Simulation summary

r2SCAN gives PdNiSi₂ (010) in Pmn2₁ (16.1 Å thick) a work function φ of 4.86 eV.
PBEsol gives a (110) film of NiPd (about 8 Å thick ({100} on the underlying cubic axes), with Au for the outermost Ni) a work function φ of 5.36 eV.
LDA predicts that a 2D sheet of TaMoS₄ in Pmmn (2 monolayers) has a work function φ of 6.21 eV.
PBEsol gives NaFeAs (100) in P4/nmm (9.7 Å thick) (remark: doubtful) a work function φ of 3.45 eV. Experiment gives NaFeAs (P4/nmm) a work function of 2.45 eV (on the (001) face, by laser photoemission, on a cleaved crystal).
rVV10 predicts that the (110) surface of Ru2GeSi in P4/mmm (4.2 Å film) has a work function φ of 4.99 eV.
r2SCAN predicts that a sheet of WTe2 in Pmn21 (1 layer) (remark: doubtful) has a work function φ of 4.44 eV. In experiments on WTe2 (Pmn21), the work function is 4.9 eV ((001) face, laser ARPES).
PBEsol gives the (100) surface of TaVP2 in Imm2 (8.0 Å film) a work function φ of 4.78 eV.
PBE predicts that As_Te (6-fold site) in a sheet of Sb₂Te₃ (-2% in-plane biaxial strain, 8.33% As doping) has a work function φ of 4.86 eV.